## monoclinic Ba₂CoIr₃Cu₂ in Pm
r²SCAN+rVV10 results
electronic density of states near the Fermi level (within about 0.4 eV): 0.430 states/eV per atom
DOS spin polarization near E_F: -11.09 %
largest single-site spin moment (m_max): 1.942 μ_B

## trigonal In₂Al₄P₃Sb₃ in P3m1
r²SCAN results
a: 4.210 Å
unit-cell parameter c: 20.73 Å
volumetric mass density: 4.154 g/cm^3
average nearest-neighbor distance: 2.499 Å
min. Al–1NN distance: 2.359 Å
maximum distance from Al to its first-shell neighbors: 2.660 Å

## BaCdH2O2F2 in Pm
LC-ωPBE results
calculated E_g^dir: 10.53 eV

## Ga2AlP2As in I-4m2, at 3 GPa
SCAN results
volume: 20.6 Å3/atom

## orthorhombic IrAgCu₂Al₄ in Cmm2, fixed IrCoCu₂Al₄ cell
mBEEF results
electronic density of states near the Fermi level (within about 0.2 eV): 0.281 states/eV per atom

## trigonal CdBeSSe in P3m1
PBEsol+D3(BJ) results
calculated band gap: 0.87 eV

## cubic cupric oxide in Fm-3m
HSE06+D3(BJ) results
electronic density of states near the Fermi level (within about 0.4 eV): 0.559 states/eV per atom
frequency of the highest optical mode at Γ in the computed cell: 477.3 1/cm

## orthorhombic Mg₃RhGa₂ in Immm, +2% strain along [100], no Poisson relaxation
r²SCAN results
electronic density of states near the Fermi level (within about 0.2 eV): 0.432 states/eV per atom

## tetragonal YNiGe in P4/nmm
GGA-PBEsol results
remark: doubtful
Drude plasma energy ħω_p along the c axis: 2.825 eV

## tetragonal CsKSe in P4₂/mmc
r²SCAN results
harmonic mean of the directional hole effective masses: 1.995 m₀

## SbGaF6 in R-3
PET-MAD-S 1.6+D3(BJ) (machine-learned potential) results
K_0: 26 GPa

## orthorhombic Pt₃Pd in Cmmm, fixed Pt₃Cu cell
r²SCAN results
e-ph coupling constant: 0.456
electron mean free path at 300 K: 6.506 nm

## tetragonal LuSbO₄ in I4₁/a
PET-OMat-S+D3(BJ) (machine-learned potential) results
remark: without LO-TO splitting
ω_max(Γ): 725 1/cm

## monoclinic ordered Mg₀.₂₅Cd₀.₂₅Zn₀.₅Te₀.₅S₀.₅ in P2
WC results
electron effective mass: 0.13 m₀

## tetragonal LiTaN₂ in I-42d
DFT-LDA results
electron effective mass: 0.49 m₀

## HfPt2Se3Te3 in P3m1
HSE06+D3(BJ) results
ΔH_f: -0.63 eV atom⁻¹

## cubic RbNa₂P in Fm-3m
r²SCAN results
calculated band gap: 1.57 eV

## tetragonal YSc₂InN in P4/mmm, +1.5% strain along [110], no Poisson relaxation
r²SCAN results
wavenumber of the lowest-lying optical phonon at the Brillouin zone centre (negative if imaginary): 110.6 1/cm

## orthorhombic CoPd₃Si₈ in Cmmm
r²SCAN+SOC results
volume: 14.9 Å3/atom

## monoclinic silver indium selenide in C2/m
HSE results
volume: 22.7 Å3/atom
lab value: AgInSe2 (I-42d): volume 27.27 Å³/atom (diffraction)

## PbMgO2 in Pnma, at 8 GPa
GGA-PBEsol results
remark: without LO-TO splitting
ω_max(Γ): 576 1/cm

## monoclinic La₃YSc₄S₁₂ in Pm
MACE-MPA-0 (machine-learned potential) results
ΔH_f: -2.07 eV atom⁻¹

## tetragonal MgIrZn₂ in P4/mmm
LDA+SOC results
electronic density of states near the Fermi level (within about 0.2 eV): 0.408 states/eV per atom
average electron speed at the Fermi level: 6.270 10⁵ m/s

## trigonal Pd₉CdIn₂ in P-3m1
revTPSS results
remark: doubtful: it includes the strain energy of another functional's geometry
ΔH_f: -0.38 eV atom⁻¹

## tetragonal lithium zinc arsenide in P4/nmm
GGA-PBEsol results
remark: without LO-TO splitting
ω_max(Γ): 316 1/cm

## In5Sn in C2/m
HSE results
volume: 26.8 Å3/atom

## tetragonal ordered In₀.₂₅Ga₀.₂₅Al₀.₅P in I-4
BLYP results
total (electronic + ionic) dielectric constant: 12.3

## tetragonal ordered Ta₀.₇₅Nb₀.₂₅Pd in I4/mmm
r²SCAN results
volume: 16.1 Å3/atom

## tetragonal Ru₂Ni in I4/mmm
HSE results
electronic density of states near the Fermi level (within about 0.2 eV): 0.897 states/eV per atom
average electron speed at the Fermi level: 4.750 10⁵ m/s

## rhombohedral AlBN₂ in R3m, -0.75% uniaxial strain parallel to [0001]
GGA-PBEsol results
wavenumber of the lowest-lying optical phonon at the Brillouin zone centre (negative if imaginary): 152.3 1/cm
average lattice thermal conductivity at 300 K: 43.44 W/(m K)
lattice contribution to the thermal conductivity normal to the c axis at 300 K: 47.34 W/(m K)
κ_l,avg (300 K, no isotope scattering): 44.15 W/(m K)

## tetragonal MgIrZn in I4mm
HSE results
electronic density of states near the Fermi level (within about 0.2 eV): 0.207 states/eV per atom
average electron speed at the Fermi level: 9.168 10⁵ m/s

## monoclinic TlMgGaI₂Br₄ in C2, fixed TlMgInI₂Br₄ cell
GGA-PBEsol results
wavenumber of the lowest-lying optical phonon at the Brillouin zone centre (negative if imaginary): 24.63 1/cm
ε_∞ (isotropic average): 4.462
long-wavelength index of refraction (isotropic average): 2.112